Computed values

CeRu2Si2 (I4/mmm) was studied in SCAN, where its ΔH$_f$ equals -0.96 eV/atom.
Within r²SCAN0, tetragonal AuCsBr₃ perovskite (lattice parameters and atomic positions from r2SCAN+rVV10) is found to have a computed smallest direct band-gap energy E$_g$,dir of 1.37 eV. In experiments on it, the band gap is 1.6 eV.
BaTe$_4$O$_9$ (C2/c) was studied in r²SCAN+rVV10, corrected for spin-orbit coupling, where its ΔH$_f$ equals -1.49 eV/atom.
Within AM05, bytízite (Cu$_3$SbSe$_3$) is found to have a cell volume per atom of 20.1 Å^3/atom. Experimentally, it has a volume of 20.70 Å³/atom (diffraction).
hexagonal iron monogermanide was studied in AM05, where its ΔH$_f$ equals -0.18 eV/atom.
Within r²SCAN0, RbAg$_2$SbS$_4$ (P3$_2$21) is found to have a unit cell dimension a of 6.670 Å and a cell length c of 16.748 Å. In the lab, RbAg2SbS4 (P3221) shows a = 6.63, c = 16.7 Å (diffraction).
Within GGA-PBEsol, hcp zinc metal (remark: without LO-TO splitting) is found to have a highest-frequency Γ mode without LO–TO splitting of 159 cm-1. In experiments on Zn (P63/mmc), the highest zone-centre phonon is 4.57 THz (hcp, 80 K, Γ3+ mode).
barium magnesium tetrafluoride (BaMgF$_4$) (Cmc2$_1$) was studied in rVV10, where its unit cell dimension a equals 4.151 Å, its unit cell dimension b equals 14.561 Å and its cell length c equals 5.864 Å. Experimentally, BaMgF4 (Cmc21) has a = 4.129, b = 14.513, c = 5.818 Å (295 K, powder X-ray diffraction, on the paper's own axes).
Within r²SCAN, corrected for spin-orbit coupling, CdI2-type hafnium(IV) telluride is found to have a ΔH$_f$ of -0.99 eV/atom.
Within r²SCAN+D3, the nickel silicide Ni$_{31}$Si$_{12}$ (P321) is found to have a magnetization M of 0.00 μB per atom.
farringtonite (magnesium orthophosphate) was studied in LAK, where its unit cell dimension a equals 5.074 Å, its unit cell dimension b equals 8.191 Å, its cell length c equals 8.834 Å and its angle β between lattice vectors a and c equals 120.91 deg. As measured, Mg3(PO4)2 (P21/c) has a = 5.077, b = 8.231, c = 8.833 Å (monoclinic alpha phase, powder XRD, on the paper's own axes).
cadmium tin diphosphide chalcopyrite was studied in r²SCAN+D3, where its longitudinal elastic wave velocity equals 4.76 km s⁻¹, its speed of sound (shear) equals 2.56 km s⁻¹ and its Θ$_D$ equals 287 K. In the lab, it shows a Debye temperature of 264 K (chalcopyrite).